First-principles data

Within DFT-r2SCAN, Be1 Co2 (310) (I4/mcm, no. 140) is found to have a work function of 4.58 eV.
Within r2SCAN+rVV10, Zn2SnSiN4 (Pmn21) is found to have a volume of 11.7 Å³/atom.
Fe4CN3 (P-43m) was studied in DFT-r2SCAN, where its formation energy equals 0.13 eV/atom.
Within r2SCAN+rVV10, YCuTeS (Pnma) is found to have a bulk modulus of 63 GPa.
Within r2SCAN+U, nickel molybdate (I41md, no. 109) is found to have a lead of the best altermagnetic order over the best other of -6.2 meV per magnetic atom.
Within r2SCAN+U, Ni2TaO4 (P2/m) is found to have a density of 6.52 g/cm³ and an energy above competing phases of 299 meV/atom.
Within DFT-r2SCAN, Fe6 Ga1 Ni1 Rh4 (P2/m, no. 10) is found to have a largest atomic moment of 3.31 μB, a magnetisation of 1.71 T, a size of the spin polarisation at Fermi level of 54 % and a lead of parallel spins over the best other order of 38 meV per magnetic atom.
niobium oxyphosphate (Pnma, no. 62) was studied in DFT-r2SCAN, where its volume equals 13.1 Å³/atom. Experiment gives it a volume of 14.25 Å³/atom (diffraction).